Ge1 Ru1 V1 (P$\bar{6}$m2) was studied in DFT (r2SCAN), where its formation energy equals -0.24 eV/atom.
Within DFT (r2SCAN), GaAlP2 (I-42d) is found to have a volume of 20.4 Å³/atom.
β-Li3N (P63/mmc) was studied in hybrid DFT (HSE06), where its density equals 1.739 g/cm³, its mean distance to the nearest neighbour equals 2.037 Å, its lattice constant a equals 3.506 Å, its lattice constant c equals 6.248 Å and its mean distance from the N site to its 11 nearest neighbours equals 2.175 Å. As measured, it has a = 3.552, c = 6.311 Å (powder, 293 K). As measured, Li3N (P6/mmm) has a density of 1.28 g/cm³.
Br3 Cl1 F4 Rb2 Sc2 (I4mm) was studied in DD-RSH-CAM, where its calculated band gap equals 7.85 eV.
NbW (Cmmm) was studied in DFT (r2SCAN), where its volume equals 16.7 Å³/atom.
Within DFT (r2SCAN), Sn2 Ta1 V1 (I4mm) is found to have a lattice constant a of 3.324 Å, a lattice constant c of 15.03 Å, a density of 9.387 g/cm³, a mean distance to the nearest neighbour of 2.774 Å, a shortest distance from Sn to its first shell of neighbours of 2.848 Å and a longest distance from Sn to its first shell of neighbours of 3.324 Å.
Within DD-RSH-CAM, Br1 Li4 N1 (R$\bar{3}$m) is found to have a calculated band gap of 3.62 eV.
Within hybrid DFT (HSE06), Al2 Ba1 Se2 Te2 (Pnc2) is found to have a calculated smallest direct gap of 3.129 eV.
O1 Sc6 (P$\bar{3}$1m) ([0001] axis strained uniaxially by -1.5%) was studied in SevenNet-l3i5 (machine-learned potential), where its energy relative to the unstrained cell equals 1.627 meV/atom and its uniaxial stress, positive in tension equals -1.714 GPa.
C1 Si5 Y8 (I$\bar{4}$) was studied in MS-PBEl (remark: doubtful: it includes the strain energy of another functional's geometry), where its formation energy equals -0.62 eV/atom.
Within hybrid DFT (HSE06), La1 O6 Sr1 Zr2 (I$\bar{4}$2m) (using the SrLaTi$_{2}$O$_{6}$ cell parameters) is found to have a density of states within about 0.2 eV of the Fermi level of 0.223 states/eV per atom.
ScHfGa6 (P4/mmm) was studied in DFT (r2SCAN), where its resistivity at 300 K equals 12.8 μΩ cm.
Within DFT-PBEsol, Ga1 Mg2 Ti1 (P4/mmm) is found to have a bulk modulus of 74 GPa.
Ga1 In1 O3 (Cmc2$_{1}$) ([100] axis strained uniaxially by -1.5%) was studied in rVV10, where its volume equals 12.9 Å³/atom. Experiment gives unstrained Ga1 In1 O3 (P63/mmc) a volume of 11.42 Å³/atom (diffraction).
Ge3 Se12 Si1 Sn4 (P1) was studied in DFT (LDA), where its hole mass (harmonic mean over directions) equals 0.903 m_e.
Ir1 P1 Sb1 (P2$_{1}$/c) (-3% (001) biaxial strain) was studied in DFT-PBEsol, where its energy relative to the unstrained cell equals 41.42 meV/atom and its mean in-plane stress, positive in tension equals -12.48 GPa.
Ba4 Ge3 O10 (I4/mmm) ([110] axis strained uniaxially by +0.75%) was studied in DFT-PBEsol, where its energy relative to the unstrained cell equals 0.558 meV/atom and its uniaxial stress, positive in tension equals 1.821 GPa.
Within PET-OMAD-S (machine-learned potential), Ga1 In3 N6 Sc2 (C2/m) (remark: without LO-TO splitting) is found to have a highest zone-center phonon of 587 cm-1.
Within hybrid DFT (HSE06), Mn1 V2 (I4/mmm) (remark: without LO-TO splitting) is found to have a highest zone-center phonon of 402 cm-1.
Within PET-MAD-S 1.6 (machine-learned potential), Ba2SrSb2 (P-3m1) is found to have an elastic constant C44 of 18.19 GPa, a Poisson's ratio (Hill average) of 0.269, a longitudinal speed of sound in a polycrystal of 3.280 km/s, a transverse speed of sound in a polycrystal of 1.844 km/s and an elastic Debye temperature of 174.6 K.
Within hybrid DFT (HSE06), La1 Ni1 P2 Ru1 (I$\bar{4}$m2) is found to have a bulk modulus of 133 GPa.
Ga2 Na1 Rb1 Si2 (P4mm) was studied in DFT-PBEsol, where its calculated band gap equals 0.00 eV.
Within hybrid DFT (HSE06), CuIr3 (Cmmm) is found to have a transverse speed of sound in a polycrystal of 2.702 km/s and an elastic Debye temperature of 376.4 K.
Within hybrid DFT (HSE06), Au1 Lu1 Pt1 Rh1 (Pmmm) (using the ScRhPtAu cell parameters) is found to have a density of states within about 0.2 eV of the Fermi level of 0.461 states/eV per atom and a mean Fermi velocity of 5.216 10⁵ m/s.